The (0 0 1) facet of cubic Ga2Nb3C (space group No. 213) (film thickness 7.0 Å) was studied in r2SCAN+D3(BJ), where its electron work function equals 3.82 eV.

A neutral F vacancy in CsClF2 (space group C2/m) (32-atom cell) was studied in LDA, where its total spin moment m_s of the cell equals 1 μB and its maximum local spin moment equals 0.610 μB.

Within PBEsol, hexagonal Fe5Si3 (space group No. 193) is found to have a density of electronic states g(E) within roughly 0.4 eV on either side of the Fermi level of 0.902 states/eV per atom, a spin polarisation in the vicinity of the Fermi level of -31.89 % and a maximum local spin moment of 1.695 μB. As measured, Fe5Si3 (P63/mcm) has an ordered moment of 1.05 μB (Mn5Si3 type, for Fe, one of two inequivalent Fe sites).

Within vdW-DF3-opt2, the (0 0 1) facet of orthorhombic Au2NiLa (space group No. 63) (film thickness 15.0 Å) is found to have an electron work function of 4.63 eV.

Within PBEsol, a Mo atom occupying a Si lattice site in trigonal TaSi2 (space group No. 153) (substituted fraction x = 1/18) is found to have an energy of substitution of 2.39 eV.

Within r2SCAN, a neutral Mg vacancy (site 2 of 3) in tetragonal Ag4HfMg5 (space group No. 123) (simulation box of 40 atoms) is found to have a density of electronic states g(E) within roughly 0.4 eV on either side of the Fermi level of 0.450 states/eV per atom.

Within HSE06+D3(BJ), Lu substituting for Zr in ZrS3 (space group P21/m) (1 in 8) is found to have a calculated maximum gap around the Fermi energy of 1.541 eV, a calculated HOMO-LUMO gap of 0.194 eV, a total spin moment m_s of the cell of 0.999 μB and a maximum local spin moment of 0.121 μB. Experiment gives undoped ZrS3 (P21/m) a band gap of 2.0 eV (roughly, at an unstated temperature).

A Pd atom occupying a Ni lattice site in hexagonal NiBaO3 (space group No. 186) (substituted fraction x = 1/6) was studied in r2SCAN0 (remark: doubtful), where its calculated maximum gap around the Fermi energy equals 4.438 eV and its calculated HOMO-LUMO gap equals 4.438 eV.

orthorhombic AlCu5Pt6 (space group No. 65) was studied in LDA, where its density of electronic states g(E) within roughly 0.4 eV on either side of the Fermi level equals 0.621 states/eV per atom.

A neutral Ge vacancy (site 5 of 7) in monoclinic Ge7S3Se4 (space group No. 8) (42-atom cell, chemical potentials of the pure elements) was studied in optB88-vdW (remark: doubtful: it includes the strain energy of another functional's geometry), where its energy of formation equals 0.65 eV.

A P atom occupying a N lattice site (site 3 of 5) in trigonal Ga5InN5Sb (space group No. 156) (substituted fraction x = 1/15) was studied in HSE06, where its density of electronic states g(E) within roughly 0.4 eV on either side of the Fermi level equals 0.101 states/eV per atom.

The (11-20) facet of hexagonal InNi2CoSb (space group No. 187) (film thickness 6.2 Å) was studied in r2SCAN, where its average distance from each atom to its closest neighbor equals 2.456 Å, its film thickness (nucleus to nucleus) equals 4.368 Å and its shortest interatomic distance d_min equals 2.366 Å.